Simulation summary

Within HSE, monoclinic Li2C2O4 in P21/c, No. 14 is found to have a computed E_g^dir of 5.30 eV.
Within HSE, monoclinic LiMg2AlTe4 in Pc, No. 7 is found to have a computed E_g^dir of 3.07 eV, a computed electronic band gap E_g with SOC included of 2.80 eV, a theoretical density of 3.87 g cm⁻³ and an energy above the convex hull of competing phases of 6 meV per atom.
In experiments on LaCl3 (P63/m), the optical gap is 6.53 eV (10 K, luminescence excitation spectrum). hexagonal LaCl3 in P63/mmc, No. 194 was studied in HSE, where its computed E_g^dir equals 5.27 eV.
rhombohedral MgSn(BO3)2 in R-3, No. 148 was studied in HSE, where its computed E_g^dir equals 5.93 eV.
orthorhombic Ra2Ba3Br10 in Amm2, No. 38 was studied in HSE, where its computed E_g^dir equals 4.87 eV.
Within GGA-PBE, K3Mn2Si2O8 in P2 is found to have a computed E_g^dir of 0.39 eV.
rhombohedral Mn2IBrCl2 in R3m, No. 160 was studied in r2SCAN+U+rVV10, where its computed E_g^dir equals 2.80 eV.
In the lab, Lu2CdS4 (Fd-3m) shows a band gap of 2.5 eV (powder, 300 K, optical). spinel Lu2CdS4 was studied in HSE, where its computed E_g^dir equals 2.13 eV.
Within HSE, rhombohedral K3Ag3As2 in R-3m, No. 166 is found to have a computed E_g^dir of 1.64 eV.
Within vdW-DF3-opt2, rhombohedral KDyS2 in R-3m, No. 166 (remark: 4f levels left out) is found to have a computed E_g^dir of 2.83 eV.
Within r2SCAN+rVV10, Cs2AgUCl6 in Fm-3m is found to have a computed E_g^dir of 1.52 eV.
Within HSE, tetragonal KN3 in I4/mcm, No. 140 is found to have a computed E_g^dir of 5.53 eV.